First-principles data

compound & symmetry & system & experimental value & method & result \\
\hline
Cd2 Mg1 O6 Zn3 & #8 & (100) in-plane biaxial strain of +2% & - & PBE & lattice parameter along the a axis 12.24 Å; cell length b 3.464 Å; unit-cell parameter c 8.191 Å; density ρ 5.356 g/cm³; mean nearest-neighbour (NN) spacing 2.045 Å; shortest Cd–X distance (X in the first shell) 2.205 Å \\
Sm2NiRuO6 & P21/c & - & - & PBE+U & lattice parameter along the a axis 5.377 Å; cell length b 5.814 Å; unit-cell parameter c 9.337 Å; lattice angle β of the conventional cell 124.7 deg \\
Ge-IV & - & - & a = 6.932 Å, density 5846 kg/m³ (δ, cubic, metastable, decompressed from high pressure) & r2SCAN & lattice parameter along the a axis 6.965 Å; density ρ 5.712 g/cm³; mean nearest-neighbour (NN) spacing 2.430 Å; shortest Ge–X distance (X in the first shell) 2.430 Å; maximum first-shell Ge–neighbour separation r_max 2.508 Å \\
Co1 P1 Pb2 Rh4 & #55 & - & - & PBE & lattice parameter along the a axis 6.211 Å; cell length b 10.72 Å; unit-cell parameter c 3.930 Å \\
Au1 In1 Se1 Te1 & #156 & under 2 GPa & - & PBE & lattice parameter along the a axis 4.417 Å; unit-cell parameter c 7.161 Å; density ρ 7.114 g/cm³; mean nearest-neighbour (NN) spacing 2.648 Å \\
C1 Re2 Si1 Y1 & #63 & - & - & PBEsol & lattice parameter along the a axis 3.918 Å; cell length b 10.84 Å; unit-cell parameter c 7.220 Å; density ρ 10.86 g/cm³; mean nearest-neighbour (NN) spacing 2.196 Å \\
ordered Mg₀.₂₅Zn₀.₇₅O & #156 & - & - & PBEsol & lattice parameter along the a axis 3.251 Å; unit-cell parameter c 20.73 Å; density ρ 4.978 g/cm³; mean nearest-neighbour (NN) spacing 1.973 Å; shortest O–X distance (X in the first shell) 1.962 Å; maximum first-shell O–neighbour separation r_max 1.986 Å \\
Ba1 O6 Sr1 Ti2 & #107 & (001) in-plane biaxial strain of -2.4% & - & r2SCAN & lattice parameter along the a axis 5.454 Å; unit-cell parameter c 8.268 Å; density ρ 5.627 g/cm³; mean nearest-neighbour (NN) spacing 2.053 Å; shortest O–X distance (X in the first shell) 1.842 Å; maximum first-shell O–neighbour separation r_max 2.292 Å \\
Al2 Ga4 In1 N8 Y1 & #8 & - & - & PBE & lattice parameter along the a axis 13.14 Å; cell length b 6.640 Å; unit-cell parameter c 4.649 Å; density ρ 5.310 g/cm³; mean nearest-neighbour (NN) spacing 1.968 Å; lattice angle β of the conventional cell 90.11 deg \\
Cu1 Rh2 & #140 & - & - & PBE & lattice parameter along the a axis 6.030 Å; unit-cell parameter c 4.582 Å; density ρ 10.74 g/cm³; mean nearest-neighbour (NN) spacing 2.451 Å; shortest Cu–X distance (X in the first shell) 2.291 Å; maximum first-shell Cu–neighbour separation r_max 2.571 Å \\
Si3CSn2 & P3m1 & - & - & PBEsol & lattice parameter along the a axis 3.848 Å; unit-cell parameter c 9.784 Å; density ρ 4.416 g/cm³; mean nearest-neighbour (NN) spacing 2.257 Å; shortest Si–X distance (X in the first shell) 1.883 Å; maximum first-shell Si–neighbour separation r_max 2.547 Å \\
ordered In₀.₅Ga₁.₅O₃ & #8 & under 3 GPa & - & PBEsol & lattice parameter along the a axis 11.23 Å; cell length b 3.081 Å; unit-cell parameter c 6.459 Å; density ρ 6.479 g/cm³; mean nearest-neighbour (NN) spacing 1.915 Å; shortest Ga–X distance (X in the first shell) 1.805 Å \\
ordered CdSe₀.₂Te₀.₈ & #160 & (0001) in-plane biaxial strain of +1.6% & - & PBEsol & lattice parameter along the a axis 4.610 Å; unit-cell parameter c 54.74 Å; density ρ 5.693 g/cm³; mean nearest-neighbour (NN) spacing 2.771 Å; shortest Te–X distance (X in the first shell) 2.810 Å; maximum first-shell Te–neighbour separation r_max 2.820 Å \\
O6 Ru1 Sn1 Sr2 & #123 & - & - & PBE & lattice parameter along the a axis 4.011 Å; unit-cell parameter c 8.199 Å; density ρ 6.181 g/cm³; mean nearest-neighbour (NN) spacing 2.170 Å \\
B3N2As & Imm2 & - & - & PBE & lattice parameter along the a axis 2.860 Å; cell length b 8.619 Å; unit-cell parameter c 4.046 Å; density ρ 4.508 g/cm³; mean nearest-neighbour (NN) spacing 1.668 Å \\
Pb1 S1 Sn1 Te1 & #160 & - & - & PBEsol & lattice parameter along the a axis 4.311 Å; unit-cell parameter c 21.03 Å; density ρ 7.146 g/cm³; mean nearest-neighbour (NN) spacing 2.976 Å \\
Mn1 V1 Zr1 & #74 & +1.5% strain applied along the [010] axis & - & PBE & lattice parameter along the a axis 5.049 Å; cell length b 5.256 Å; unit-cell parameter c 7.005 Å; density ρ 7.042 g/cm³; mean nearest-neighbour (NN) spacing 2.646 Å; shortest Mn–X distance (X in the first shell) 2.524 Å \\
ordered Hf₀.₂₅Ti₀.₇₅O₂ & #21 & under 12 GPa & - & PBEsol & lattice parameter along the a axis 5.367 Å; cell length b 9.422 Å; unit-cell parameter c 5.377 Å; density ρ 5.497 g/cm³; mean nearest-neighbour (NN) spacing 1.912 Å; shortest O–X distance (X in the first shell) 1.882 Å \\
O6 Pb2 Ti1 Zr1 & #107 & +1.5% strain applied along the [001] axis & - & PBE & lattice parameter along the a axis 5.682 Å; unit-cell parameter c 8.790 Å; density ρ 7.601 g/cm³; mean nearest-neighbour (NN) spacing 2.048 Å; shortest Ti–X distance (X in the first shell) 1.795 Å; maximum first-shell Ti–neighbour separation r_max 1.990 Å \\
Ge4 Se7 Sn4 Te1 & #6 & +2% strain applied along the [100] axis & - & rVV10 & lattice parameter along the a axis 9.207 Å; cell length b 4.119 Å; unit-cell parameter c 11.76 Å; density ρ 5.385 g/cm³; mean nearest-neighbour (NN) spacing 2.716 Å; shortest Te–X distance (X in the first shell) 2.822 Å \\
Al3 As2 Sb1 & #119 & - & - & r2SCAN & lattice parameter along the a axis 4.136 Å; unit-cell parameter c 17.51 Å; density ρ 3.908 g/cm³; mean nearest-neighbour (NN) spacing 2.509 Å \\
Nb1 O6 Sr2 Ti1 & #123 & -0.8% strain applied along the [001] axis & - & PBEsol & lattice parameter along the a axis 3.966 Å; unit-cell parameter c 7.856 Å; density ρ 5.537 g/cm³; mean nearest-neighbour (NN) spacing 2.116 Å; shortest O–X distance (X in the first shell) 1.946 Å; maximum first-shell O–neighbour separation r_max 1.983 Å \\
C5 Ge2 Si5 & #156 & under 2 GPa & - & r2SCAN+rVV10 & lattice parameter along the a axis 2.957 Å; unit-cell parameter c 19.23 Å; density ρ 3.941 g/cm³; mean nearest-neighbour (NN) spacing 1.904 Å; shortest C–X distance (X in the first shell) 1.778 Å; maximum first-shell C–neighbour separation r_max 2.066 Å \\
Zr2N2O & Pm & - & - & PBEsol & lattice parameter along the a axis 8.380 Å; cell length b 3.113 Å; unit-cell parameter c 8.475 Å; density ρ 6.804 g/cm³; mean nearest-neighbour (NN) spacing 2.200 Å; lattice angle β of the conventional cell 90.46 deg \\